Y2CuGa (Fm-3m); r2SCAN; average volume per atom: 22.0 A^3/atom
Ni5Ge (Cmme, No. 67); r2SCAN; average volume per atom: 10.9 A^3/atom
NbAl10 (Fd-3m, No. 227); r2SCAN; average volume per atom: 17.7 A^3/atom
TiIr4Ga3 (Pmma, No. 51); r2SCAN; average volume per atom: 14.1 A^3/atom
Ag4Au5Sn (P4/mmm, No. 123); r2SCAN; average volume per atom: 18.3 A^3/atom
Cs2KLaF6 (P21/c, No. 14); r2SCAN; average volume per atom: 22.7 A^3/atom
Y2Rh3Zn (R-3m, No. 166); r2SCAN; average volume per atom: 17.6 A^3/atom
YZr2Rh (Immm, No. 71); r2SCAN; average volume per atom: 22.1 A^3/atom
C14H12ClNO3S (P-1); r2SCAN+rVV10; average volume per atom: 10.2 A^3/atom
RbMgScO3 (Cmcm, No. 63); r2SCAN; average volume per atom: 14.1 A^3/atom
CsLiPbCl4 (P21/m, No. 11); r2SCAN+rVV10; average volume per atom: 28.2 A^3/atom
Ag2Au2Zn (C2/c, No. 15); r2SCAN; average volume per atom: 16.7 A^3/atom
RaSrS2 (R-3m, No. 166); r2SCAN+rVV10; average volume per atom: 31.3 A^3/atom
TaV2Sn (Ama2); r2SCAN; average volume per atom: 16.6 A^3/atom
Mn3FeRh2As3 (Amm2, No. 38); r2SCAN; average volume per atom: 14.8 A^3/atom
RbNa2B6O10Br (Pnma, No. 62); r2SCAN; average volume per atom: 12.9 A^3/atom [expt.: volume = 12.87 Å³/atom (296 K, diffraction)]
Cr2Ni3Pt3 (Pmmm, No. 47); r2SCAN; average volume per atom: 13.1 A^3/atom
CsRbLi4Sb2 (Pmm2); r2SCAN+rVV10; average volume per atom: 30.3 A^3/atom
La5Sn3O (P63/mcm, No. 193); r2SCAN; average volume per atom: 29.3 A^3/atom
HfCoZn11 (C2/m, No. 12); r2SCAN; average volume per atom: 14.1 A^3/atom
Ti3O5(OH)2 (C2/m, No. 12); r2SCAN+rVV10; average volume per atom: 11.4 A^3/atom [expt.: volume = 11.31 Å³/atom (300 K, diffraction)]
Ce3BiO4Cl4 (Pmm2, No. 25); r2SCAN+U; average volume per atom: 19.1 A^3/atom
UNp2HfN4 (P2/m, No. 10); r2SCAN; average volume per atom: 13.9 A^3/atom
CsZnTiCl6 (C2, No. 5); r2SCAN+U+rVV10; average volume per atom: 30.1 A^3/atom
Ba2AgAuZn (P21/m, No. 11); r2SCAN; average volume per atom: 31.8 A^3/atom
Sr2ScO3F (P4/nmm, No. 129); r2SCAN; average volume per atom: 15.0 A^3/atom
Hg3Se2S (Cmc21, No. 36); r2SCAN+rVV10; average volume per atom: 27.8 A^3/atom
Cs2KMg2H7 (I4/mmm, No. 139); r2SCAN; average volume per atom: 16.5 A^3/atom
Cs2LiAmAt6 (Fm-3m, No. 225); r2SCAN+rVV10; average volume per atom: 46.2 A^3/atom
Na2Ag3OsO6 (C2/m); r2SCAN; average volume per atom: 14.1 A^3/atom
NaAuS2 (P21/c); r2SCAN; average volume per atom: 21.3 A^3/atom
BaCu2Au9 (I41/amd); r2SCAN; average volume per atom: 18.9 A^3/atom